According to PBEsol, L10 FeNi in P4/mmm (external pressure of 8 GPa) has a lowest optical phonon at the zone centre (negative if imaginary) of 225.1 cm⁻¹. At the BEEF-vdW level, niobium diarsenide (NbAs₂) in C2/m (ε_biax = +2.4% in the (001) plane) shows an energy relative to the unstrained cell of 16.05 meV/atom and a mean in-plane stress, positive in tension of 5.556 GPa. At the r2SCAN level, the aluminum gallium oxide AlGaO₃ in C2/c shows a lattice constant a of 9.349 Å, a lattice constant b of 8.478 Å, a lattice constant c of 5.006 Å, a density of 4.895 g/cm³, a mean distance to the nearest neighbour of 1.847 Å and a β of the conventional cell of 98.25 °. At the LAK level, PtGe in P63/mmc shows a volume of 18 Å³/atom. Measurements on PtGe (Pnma) find a volume of 16.08 Å³/atom (diffraction).